Simulation summary

Crystal	Space group	Theory	V/N [Å³ per atom]	expt.
Ge2Ga2Bi2SeS	Pm	r2SCAN+D3(BJ)	27.3	-
tetragonal PrCoGe3	I4mm	GGA-PBEsol	17.5	-
tolbachite (CuCl2)	-	rev-vdW-DF2	21.4	volume 21.92 Å³/atom (diffraction)
tetragonal BaZn2AlGe	I4mm	GGA-PBEsol	21.2	-
Al3Ga3P5As	P1	GGA-PBEsol	20.7	-
monoclinic Ni2ZnSn3Pb	Cm	r2SCAN+rVV10	19.8	-
tetragonal BaZnAlSi2	I-4m2	GGA-PBEsol	20.3	-
tetragonal K2ZrCl4Br2	I4/m	MACE-MPA-0 (machine-learned potential)	33.1	-
Li4TeSeO8	P2221	MACE-MPA-0+D3(BJ) (machine-learned potential)	10.4	-
monoclinic Ni2AuAgSn4	C2/m	r2SCAN meta-GGA	19.6	-
orthorhombic In2HfO5	Cmcm	r2SCAN+D3(BJ)	14.2	-
triclinic Cu4Al3GaSe2Te6	P1	r2SCAN meta-GGA	26.0	-
tetragonal GdTe2	P4/nmm	GGA-PBEsol	28.4	-
FeCo5	P4/mmm	GGA-PBEsol	10.6	-
K2CuIrH6	P-3m1	DFT-LDA	12.9	-
tetragonal CaZn2Sn2	I4/mmm	PET-OMAD-S (machine-learned potential)	22.7	-